With r2SCAN+rVV10, we obtain for defect chalcopyrite CdAl2Te4 (I-4) a volume of 32 Å³/atom.
Calculations on MgMnTe2 (P-3m1, trigonal) with r2SCAN+rVV10 yield a volume of 25 Å³/atom.
Measurements on CsAgCl2 (Cmcm) find a volume of 29.84 Å³/atom (diffraction). Calculations on CsAgCl2 (Pa-3, cubic) with r2SCAN meta-GGA yield a volume of 38 Å³/atom.
With r2SCAN+rVV10, we obtain for CdTeO3 (R-3, rhombohedral) a bulk modulus of 38 GPa.
With r2SCAN meta-GGA, we obtain for PrRuSi2 (P21/m, monoclinic) a theoretical density of 6.62 g/cc, an energy relative to competing phases of -34 meV per atom and an electronic density of states at the Fermi level N(E_F) of 0.40 per eV per atom.
With r2SCAN meta-GGA, we obtain for AgCaF5 (P21, monoclinic) (non-spin-polarized) a volume of 15 Å³/atom.
With r2SCAN+rVV10, we obtain for Th3Pt3Sb4 (R3m) a ΔH_f of -0.9 eV/atom.
Calculations on CrFeNi2 (Pmma, orthorhombic) (double counting: fixed, kelvin: 600) with PBEsol+DMFT at 600 K with a fixed double counting, paramagnetic yield a band gap of the paramagnetic state from DMFT of 0.0 eV, a long-lived local magnetic moment (DMFT) of 2.0 Bohr magnetons and a DMFT local moment μ_loc (instantaneous) of 2.51 Bohr magnetons.
With HSE06 hybrid DFT, we obtain for NaBaYF6 (P-6, hexagonal) a calculated bandgap of 9.0 eV.
With r2SCAN meta-GGA, we obtain for V6GeSb (Pm-3) a bulk modulus of 192 GPa.
Calculations on CdNi2O4 (Imma) with r2SCAN+U yield a maximum on-site magnetic moment of 1.45 Bohr magnetons, a magnetization of 0.30 T, an abs(P(E_F)) of 100 % and an energy by which FM order is favored over the best competing order of 12 meV per magnetic atom.
With DFT (PBE), we obtain for YPt2B2 (C2/c) (no spin) a theoretical density of 11.38 g/cc, an atomization energy per atom of 6.31 eV/atom and an electronic density of states at the Fermi level N(E_F) of 0.44 per eV per atom.